{"formula": "Cu3MoO6", "sg": "Pa-3", "xc": "r2SCAN", "magnetic moment [μ_B/atom]": 0.00}
{"formula": "U3Si", "sg": "P6_3/mmc", "xc": "r2SCAN", "cell volume per atom [Å^3/atom]": 19.1, "experimental value": "U3Si (Pm-3m): volume 20.52 Å³/atom (diffraction)"}
{"formula": "Cs2SiP2", "sg": "Ibam", "case": "(130) slab", "xc": "r2SCAN", "surface formation energy [J m-2]": 0.16}
{"formula": "La3HfPt4PbBi3", "sg": "P-43m", "xc": "r2SCAN", "cell volume per atom [Å^3/atom]": 26.5}
{"formula": "Cr3CP", "sg": "Cmcm", "xc": "r2SCAN", "maximum local magnetic moment [Bohr magnetons]": 2.25, "saturation magnetization [T]": 0.00, "absolute value of the spin polarization at E_F [%]": 0.00, "FM stabilisation energy against the most favourable competing order [meV per magnetic atom]": -85}
{"formula": "Cu2TcO3", "sg": "C2/m", "xc": "r²SCAN+U", "magnetic moment [μ_B/atom]": 0.00}
{"formula": "chalcopyrite AgGaTe2", "xc": "r2SCAN", "magnetic moment [μ_B/atom]": 0.00}
{"formula": "Ba2HfReN5", "sg": "P2_1/m", "xc": "r2SCAN", "magnetic moment [μ_B/atom]": 0.00}
{"formula": "zinc-blende AlP", "sg": "F-43m", "xc": "PBEsol", "cell volume per atom [Å^3/atom]": 20.5}
{"formula": "Cs8MoAs14O4", "sg": "C2", "case": "(10-3) slab", "xc": "r²SCAN+rVV10", "surface formation energy [J m-2]": 0.16}
{"formula": "Zn3MoO5", "sg": "C2/m", "xc": "r2SCAN", "ΔE_f [eV/atom]": -1.63}
{"formula": "VPdAu", "sg": "C2/c", "case": "double counting: fixed, bands: r2scan, kelvin: 600", "xc": "r²SCAN+DMFT at 600 K with a fixed double counting", "magnetic-ion character at the poorer band edge in DMFT, set to 0 if gapless or if a wide band determines the gap [%]": 0.00}
{"formula": "LaFe5P3", "sg": "Cmcm", "xc": "PBEsol", "maximum local magnetic moment [Bohr magnetons]": 2.06, "saturation magnetization [T]": 0.00, "absolute value of the spin polarization at E_F [%]": 0.00, "FM stabilisation energy against the most favourable competing order [meV per magnetic atom]": -19}
{"formula": "InOsO4", "sg": "P-42_1m", "xc": "r2SCAN", "incompressibility [GPa]": 220}
{"formula": "Sc2MoO5", "sg": "P1", "xc": "r2SCAN", "cell volume per atom [Å^3/atom]": 11.6}
{"formula": "FeMoF6", "sg": "P4_122", "xc": "r²SCAN+U", "shear modulus μ [GPa]": 28, "tensile modulus [GPa]": 71}
{"formula": "Cr2Ga3Si", "sg": "P4/mmm", "xc": "r2SCAN", "cell volume per atom [Å^3/atom]": 15.7}
{"formula": "CuMg2AlTe4", "sg": "I-4", "xc": "r2SCAN", "ΔE_f [eV/atom]": -0.72}
{"formula": "Mn2Fe2AlB4", "sg": "Immm", "xc": "r2SCAN", "cell volume per atom [Å^3/atom]": 8.9}
{"formula": "chalcopyrite CdSiP2", "xc": "r2SCAN", "ΔE_f [eV/atom]": -0.29, "experimental value": "formation enthalpy -108.8 kJ/mol, or -0.2819 eV/atom"}
{"formula": "Ge2Te3", "sg": "R-3m", "xc": "rev-vdW-DF2", "cell volume per atom [Å^3/atom]": 27.2}
{"formula": "Co2NbSn", "sg": "I4/mmm", "case": "double counting: fixed, bands: r2scan, kelvin: 600", "xc": "r²SCAN+DMFT at 600 K with a fixed double counting", "magnetic-ion character at the poorer band edge in DMFT, set to 0 if gapless or if a wide band determines the gap [%]": 0.00}
{"formula": "NbMoMn3P5", "sg": "P63mc", "xc": "r²SCAN+rVV10", "ΔE_f [eV/atom]": -0.70}
{"formula": "Ca2Mn3O8", "sg": "C2/m", "xc": "r²SCAN+U", "remark": "the magnetic order is undecided", "maximum local magnetic moment [Bohr magnetons]": 2.64, "saturation magnetization [T]": 0.70, "FM stabilisation energy against the most favourable competing order [meV per magnetic atom]": 0.0, "experimental value": "ordered moment 2.5 μB (for Mn, give or take 0.2, the larger of two Mn sites' moments, at 4 K, by neutron diffraction, on a powder)"}